Computed values

r2SCAN+U+rVV10 predicts that MnNbF8 (space group Cmmm) has a maximum magnetic moment on an individual atom of 3.18 Bohr magnetons, a μ_0M_s of 0.00 T and an energy by which FM order is favored over the best competing order of -1 meV per magnetic atom.
GGA-PBE gives monoclinic Na2H2O (space group P2/m, monoclinic) an E_form of -0.84 eV per atom.
r2SCAN+rVV10 predicts that K2OsTaO6 (space group Imma) has an E_form of -2.17 eV per atom.
r²SCAN predicts that hexagonal CuEuSi (space group P6_3/mmc, hexagonal) has a G of 38 GPa and a Young's modulus E of 97 GPa.
r2SCAN+rVV10 predicts that scheelite-type silver periodate has a volume per atom of 13.8 A^3/atom. As measured, it has a volume of 14.51 Å³/atom (diffraction).
r²SCAN predicts that trigonal KGeIO6 (space group P312, trigonal) has an E_form of -1.16 eV per atom.
HSE06+D3 predicts that triclinic SO3I2Cl (space group P-1, triclinic) has a theoretical electronic band gap of 1.39 eV.
GGA-PBE gives tetragonal Rb4GeSe4 (space group P4_2/nmc, tetragonal) an E_form of -1.00 eV per atom.
HSE gives hexagonal actinium iodide (space group P6_3/m, hexagonal) a theoretical smallest valence-to-conduction band separation at the same k-point of 3.75 eV.
GGA-PBE gives monoclinic CrRb2S4 (space group C2/m, monoclinic) a total magnetic moment per atom of 0.00 μB/atom.
r²SCAN predicts that tetragonal SnCuPd2 (space group P4/mmm, tetragonal) has a K0 of 157 GPa.
r2SCAN+U gives cubic CoNaRb2F6 (space group Fm-3m, cubic) a maximum magnetic moment on an individual atom of 3.16 Bohr magnetons, a μ_0M_s of 0.00 T and an energy by which FM order is favored over the best competing order of -1 meV per magnetic atom.